First-principles data

As measured, MgSc2S4 (Fd-3m) has a band gap of 3.0 eV (powder, 300 K, optical). MgSc2S4 (Fd-3m) was studied in HSE06, where its computed least direct gap equals 2.61 eV. Within r2SCAN+rVV10, the (10-10) face of Zr3O (R-3c) is found to have a work function of 3.17 eV. In experiments on TlAgS (Pnma), the formation enthalpy is -72.91 kJ/mol (298 K, EMF). TlAgS (Pnma) was studied in r2SCAN, where its energy of formation equals -0.29 eV per atom. Within r2SCAN+rVV10, CsPt2Te3 (R-3m) is found to have an energy of formation of -0.68 eV per atom. The (110) surface of cubic SrTiO3 (Pm-3m) was studied in r2SCAN+rVV10, where its surface energy equals 1.46 J/m². The (001) surface of Ni7Si3 (C2/m) (no spin) was studied in r2SCAN, where its work function equals 4.88 eV. sinhalite (MgAlBO4) was studied in HSE06, where its computed band gap equals 8.25 eV. Within r2SCAN, the (101) face of Ag3P2O7 (Imma) is found to have a surface energy of 0.38 J/m².